Simulation summary

Task: estimate the DFT (PBEsol) result for the thorium selenide ThSe [#221].
Answer: volume 23.4 Å^3/atom
Experiment gives ThSe (Fm-3m) a volume of 25.19 Å³/atom (diffraction).

Q: What does r2SCAN meta-GGA give for In-site Mn (6-fold site) in brownmillerite Sr2In2O5 (substituted fraction x = 1/8)?
A: The unit-cell parameter a is 16.20 Å, the b-axis length is 5.932 Å, the lattice constant c is 5.717 Å, the average of the 6 shortest interatomic distances from the doping site is 2.068 Å and the relative change in mean atomic volume is -2.179 %.

Q: What does r2SCAN+SOC give for a (100) slab of tungsten aluminum oxide WAlO4 [#65] (12.7 Å thick film)?
A: The DOS within ~0.2 eV of EF is 0.115 states/eV per atom.

Q: What does DFT-LDA give for a (11-20) slab of ordered AlP0.4As0.4Sb0.2 [#160] (4.0 Å thick film) (remark: doubtful: it includes the strain energy of another functional's geometry)?
A: The E_surf is 0.72 J m-2.

Q: What does mBEEF give for a (110) slab of chalcopyrite Ga0.5Al0.5As (6.0 Å thick film)?
A: The electron affinity is 4.97 eV.

Q: What does r2SCAN meta-GGA give for Ge-site In (5-fold site) in lanthanum cobalt germanide LaCoGe3 [#107] (substituted fraction x = 1/15)?
A: The unit-cell parameter a is 4.369 Å, the lattice constant c is 9.898 Å, the mean distance between the dopant and the closest atom is 2.490 Å and the relative change in mean atomic volume is 1.730 %.

Q: What does HSE06 hybrid DFT give for the zirconium nickel sulfide Zr4NiS8 [#12] (remark: doubtful: it includes the strain energy of another functional's geometry)?
A: The E_form is -1.55 eV/atom.

Task: estimate the HSE06 hybrid DFT result for a (11-20) slab of Ti4C2PSe [#187] (4.8 Å thick film).
Answer: DOS within ~0.2 eV of EF 0.396 states/eV per atom

Q: What does DFT (PBEsol) give for Gd-site Ti in fergusonite GdNbO4 (substituted fraction x = 1/4)?
A: The unit-cell parameter a is 6.968 Å, the b-axis length is 10.80 Å, the lattice constant c is 5.040 Å, the average of the 8 shortest interatomic distances from the doping site is 2.215 Å and the relative change in mean atomic volume is -4.717 %.

Task: estimate the r2SCAN meta-GGA result for a neutral Sc vacancy (8-fold site) in intermetallic Sc5Ir3 [#193] (Ir-rich limit, 32-atom supercell).
Answer: formation enthalpy 0.60 eV

Q: What does r2SCAN meta-GGA give for the rhodium manganese selenide RhMn3Se8 [#164]?
A: The calculated band gap Eg is 0.00 eV.

Q: What does DFT (PBEsol) give for the copper bismuth sulfide Cu3BiS4 [#215]?
A: The volume is 19.9 Å^3/atom.

Task: estimate the HSE12s result for a (110) slab of intermetallic Hf4MoPd3 [#123] (9.2 Å thick film).
Answer: calculated band gap Eg 0.00 eV

Q: What does r2SCAN meta-GGA give for Ba-site Ce in barium silicide BaSi2 [#212] (substituted fraction x = 1/8) (remark: doubtful: the moment doesn't fit the electron count, so bands are partly filled on this k-mesh)?
A: The calculated electronic gap between occupied and empty levels is 0.000 eV.

Task: estimate the HSE06 hybrid DFT result for a (110) slab of intermetallic Mn2FePdNi2 [#99] (3.9 Å thick film).
Answer: net magnetic moment μ 2.33 μB per atom

Task: estimate the MACE-MPA-0 (machine-learned potential) result for P-site As (7-fold site) in scandium phosphide Sc3P2 [#62] (substituted fraction x = 1/16).
Answer: ΔE_sub 0.40 eV

Task: estimate the HISS result for a (100) slab of Tl2PtCl5Br [#107] (6.9 Å thick film).
Answer: electron affinity 4.63 eV

Task: estimate the DFT (PBEsol) result for a neutral Mn vacancy in MnRh5 [P4/mmm] (48-atom cell, Mn-rich).
Answer: formation enthalpy 2.61 eV

Q: What does SCAN+rVV10 give for a (100) slab of intermetallic MgYSn2 [#139] (4.5 Å thick film)?
A: The calculated band gap Eg is 0.00 eV.

Q: What does DFT-LDA give for a neutral Ga vacancy (site 2 of 5) in Ga5AlP5Sb [Pmm2] (24-atom cell) (remark: doubtful)?
A: The total spin magnetic moment of the cell is 0.001 μB and the highest spin moment of any atom is 0.000 μB.

Task: estimate the DFT-LDA result for a neutral Sc vacancy in ScNiAl [P31m] (27-atom cell, from the pure elements) (remark: doubtful: it includes the strain energy of another functional's geometry).
Answer: formation enthalpy 3.63 eV

Task: estimate the HSE06 hybrid DFT result for a (101) slab of gold aluminum sulfide AuAlS2 [#84] (12.5 Å thick film).
Answer: calculated band gap Eg 3.81 eV

Task: estimate the HSE06 hybrid DFT result for a (101) slab of α-cristobalite SiO2 (8.2 Å thick film).
Answer: electron affinity 2.58 eV
Measurements on SiO2 (phase not stated) find an electron affinity of 0.9 eV.

Q: What does LDA (VWN) give for CsCl-type LaIn [Pm-3m]?
A: The DOS within ~0.4 eV of EF is 0.814 states/eV per atom.